First-principles data

With PET-MAD-S 1.6 (machine-learned potential), we obtain for HfV₂C₂ (space group R3̄m) a bulk modulus of 193 GPa.
With HSE06 hybrid DFT, we obtain for MoRh2Cu (space group Pmmm) an energy of formation of -0.16 eV per atom.
Calculations on BaAgZn2 (space group R3m) with DFT (PBEsol) yield an energy of formation of -0.18 eV per atom.
With r2SCAN meta-GGA, we obtain for TlGa₃Al₂Sb₆ (space group P3m1) (remark: without LO-TO splitting) a top optical phonon of 322 cm⁻¹.
Calculations on BaFeRhP2 (space group I-4m2) (+1% uniaxial strain along [001], other dimensions held) with r2SCAN meta-GGA yield a lowest optical phonon at the zone centre (negative if imaginary) of 83.04 cm⁻¹.
Calculations on ScRhTe (space group F4̄3m) with r2SCAN meta-GGA yield a bulk modulus of 120 GPa.
With r2SCAN meta-GGA, we obtain for ZnS (space group R3m) (+3% biaxial strain in the (0001) plane) a volume of 20.4 Å³ per atom. Experiment gives unstrained ZnS (P63mc) a volume of 19.81 Å³/atom (diffraction).
With HSE06+D3(BJ), we obtain for Sn₃SeS₅ (space group R3) (under uniaxial strain of -1.5% in the [112̄0] direction) a lowest optical phonon at the zone centre (negative if imaginary) of 72.28 cm⁻¹.
Calculations on GdYIr3Ga (space group R3m) with DFT (PBEsol) yield a volume of 17.6 Å³ per atom.
With r2SCAN+D3(BJ), we obtain for HgSbP (space group Cm) (-0.8% uniaxial strain along [010]) a lattice constant a of 6.403 Å, a lattice constant b of 3.664 Å, a lattice constant c of 7.499 Å, a density of 6.950 g/cm³, a mean distance to the nearest neighbour of 2.839 Å and a shortest distance from Hg to its first shell of neighbours of 3.396 Å.
Calculations on Ti₂Pt₂GeSi (space group R3m) with r2SCAN meta-GGA yield a hole mass (harmonic mean over directions) of 0.655 m_e.
With DFT (PBEsol), we obtain for La₂ZnHgHf₂As₆ (space group Pm) a transverse speed of sound in a polycrystal of 2.207 km/s and an elastic Debye temperature of 259.3 K.
With r2SCAN+SOC, we obtain for Ba₂AuAl₂ (space group R3̄m) an energy of formation of -0.45 eV per atom.
With r2SCAN+rVV10, we obtain for ScMnAsO (space group P4/nmm) ((001)-plane biaxial strain: +0.5%) a density of states within about 0.2 eV of the Fermi level of 0.491 states/eV per atom, a spin polarisation near the Fermi level of 23.06 %, a largest spin moment on one atom of 3.398 μB, an energy relative to the unstrained cell of 0.342 meV/atom and a mean in-plane stress, positive in tension of 0.812 GPa.
With r2SCAN meta-GGA, we obtain for FePdNi4 (space group F-43m) a bulk modulus of 196 GPa.
Calculations on Zn₈S₃SeTe₄ (space group P3m1) with r2SCAN meta-GGA yield a hole mass (harmonic mean over directions) of 0.295 m_e.
With PET-OMAD-S (machine-learned potential), we obtain for RbIrTe₂ (space group P3̄m1) a volume of 29.0 Å³ per atom.
Calculations on HfZr2MoN4 (space group P2/m) with DFT (PBEsol) yield a calculated band gap of 0.00 eV.
With N12, we obtain for AuAg2Sn (space group P4/mmm) a density of states within about 0.2 eV of the Fermi level of 0.304 states/eV per atom, a mean Fermi velocity of 11.32 10⁵ m/s, a Drude plasma energy (mean over directions) of 7.921 eV, a Drude plasma energy (in the basal plane) of 8.064 eV, a Drude plasma energy (along c) of 7.625 eV and a resistivity times mean free path, ρλ (mean over directions) of 9.666 10⁻¹⁶ Ω m².
Calculations on CaCdZnS₃ (space group Cm) with r2SCAN meta-GGA yield a static permittivity of 8.1.
Calculations on MgYSn₂ (space group I4/mmm) with MS-PBEl yield a density of states within about 0.2 eV of the Fermi level of 0.436 states/eV per atom and a mean Fermi velocity of 6.674 10⁵ m/s.
With DFT-LDA, we obtain for SrLaAg₂Si₂ (space group P3̄m1) a density of states within about 0.2 eV of the Fermi level of 0.529 states/eV per atom.
Calculations on ScRh₃B₂ (space group P6/mmm) (+3% shear, axes [0001] and [11̄00]) with HSE06 hybrid DFT yield a calculated band gap of 0.00 eV.
Calculations on TiW₂C₂ (space group Immm) with HSEsol+SOC yield a calculated band gap of 0.00 eV.